{"formula": "hexagonal BiTeF", "sg": "P6₃mc, #186", "xc": "HSE06", "calculated band gap [eV]": 1.8}
{"formula": "C11b Cr2Al", "sg": "I4/mmm", "case": "-0.8% biaxial strain in the (110) plane", "xc": "HSE06", "calculated band gap [eV]": 0.0}
{"formula": "tetragonal TaW₄", "sg": "I4/m, #87", "xc": "SG4", "calculated band gap [eV]": 0.0}
{"formula": "tetragonal Au₄BP", "sg": "P4/mmm, #123", "xc": "mBEEF", "calculated band gap [eV]": 0.0}
{"formula": "triclinic Nb₂MoO₈", "sg": "P1, #1", "case": "ε_biax = +1.6% in the (001) plane", "xc": "MN12-SX", "calculated band gap [eV]": 3.8}
{"formula": "In4AlP4Sb", "sg": "Imm2", "xc": "HSE06", "calculated band gap [eV]": 1.0}
{"formula": "hexagonal CaSn₃O₄", "sg": "P-62c, #190", "xc": "DD-r2SCANH+SOC", "calculated band gap [eV]": 2.6}
{"formula": "trigonal Cd₃HgSTe₃", "sg": "P3m1, #156", "xc": "HSE06", "calculated band gap [eV]": 0.4}
{"formula": "VAg4", "sg": "C2/m", "xc": "HSE06", "calculated band gap [eV]": 0.0}
{"formula": "rucklidgeite (PbBi2Te4)", "sg": "R-3m", "measured": "band gap 0.23 eV (an indirect gap, at 17 K, by angle-resolved photoemission, on a single crystal)", "xc": "SCAN+rVV10", "calculated band gap [eV]": 0.5}
{"formula": "SrO", "sg": "P63/mmc", "measured": "SrO (Fm-3m): band gap 5.77 eV", "xc": "DD-r2SCANH", "calculated band gap [eV]": 5.4}
{"formula": "cubic FeCoAl₂", "sg": "Fm-3m, #225", "case": "at a pressure of 15 GPa", "xc": "PBEsol", "calculated band gap [eV]": 0.0}
{"formula": "tetragonal Li₅Cu", "sg": "P4/mmm, #123", "case": "fixed Ag₅Cu cell", "xc": "optB88-vdW", "calculated band gap [eV]": 0.0}
{"formula": "cubic Li₃SbS₄", "sg": "P-43m, #215", "case": "ε_biax = +0.5% in the (001) plane", "xc": "HISS", "calculated band gap [eV]": 2.8}
{"formula": "cubic Sr₃CaO₄", "sg": "Pm-3m, #221", "case": "under uniaxial strain of -0.5% in the [001] direction", "xc": "r²SCAN", "calculated band gap [eV]": 3.8}
{"formula": "tetragonal Zr₂MoMg", "sg": "P4/mmm, #123", "xc": "PBEsol+DMFT", "calculated band gap [eV]": 0.0}
{"formula": "monoclinic PbSi₅", "sg": "C2/m, #12", "case": "ε_biax = +2.4% in the (001) plane", "xc": "PBEsol", "remark": "doubtful: the gap is so narrow that the bands may be crossed or inverted", "calculated band gap [eV]": 0.1}
{"formula": "trigonal MoRuIrO₆", "sg": "P3m1, #156", "case": "ε_biax = +1% in the (0001) plane", "xc": "HSE12s", "calculated band gap [eV]": 0.0}
{"formula": "hexagonal Ti₄AuInN₂", "sg": "P-6m2, #187", "xc": "HSEsol", "calculated band gap [eV]": 0.0}
{"formula": "Ga5AlP5As", "sg": "P3m1", "xc": "HSE06", "calculated band gap [eV]": 2.0}
{"formula": "trigonal Hf₂CrN", "sg": "P-3m1, #164", "xc": "HSE06", "calculated band gap [eV]": 0.0}
{"formula": "Heusler MnFe₂Si", "case": "applied [110]–[001] shear of +3.6%", "xc": "MS2", "calculated band gap [eV]": 0.0}
{"formula": "trigonal InB₂P₂Sb", "sg": "P3m1, #156", "case": "fixed GaB₂P₂Sb cell", "xc": "SCAN", "calculated band gap [eV]": 0.0}
{"formula": "Ga2PbTe4", "sg": "C2/m", "xc": "HSE06", "remark": "doubtful", "calculated band gap [eV]": 0.4}
{"formula": "hexagonal SrAgSi", "sg": "P6₃/mmc, #194", "case": "fixed SrCuSi cell", "xc": "HSE06", "calculated band gap [eV]": 0.0}
{"formula": "rhombohedral MgSn₂Zn₄O₇", "sg": "R3m, #160", "xc": "r²SCAN", "calculated band gap [eV]": 0.0}
{"formula": "Fe2Zn2OTe3", "sg": "C222", "xc": "PBEsol+DMFT", "calculated band gap [eV]": 0.0}
{"formula": "SnSiGe2", "sg": "P-4m2", "case": "-1.5% biaxial strain in the (001) plane", "xc": "HSE06", "calculated band gap [eV]": 0.6}
{"formula": "tetragonal MgGeP₂", "sg": "P-4m2, #115", "measured": "MgGeP2 (sphalerite, F-43m): band gap 2.0 eV", "xc": "r²SCAN", "calculated band gap [eV]": 0.6}
{"formula": "monoclinic La₂Al₂TeSe₃", "sg": "Pm, #6", "case": "fixed La₂Ga₂TeSe₃ cell", "xc": "r²SCAN", "calculated band gap [eV]": 0.4}
{"formula": "tetragonal Hf₃Rh₂Pt", "sg": "P4/mmm, #123", "xc": "HSE06", "calculated band gap [eV]": 0.0}
{"formula": "GeSi5", "sg": "P3m1", "xc": "HSE06", "calculated band gap [eV]": 1.1}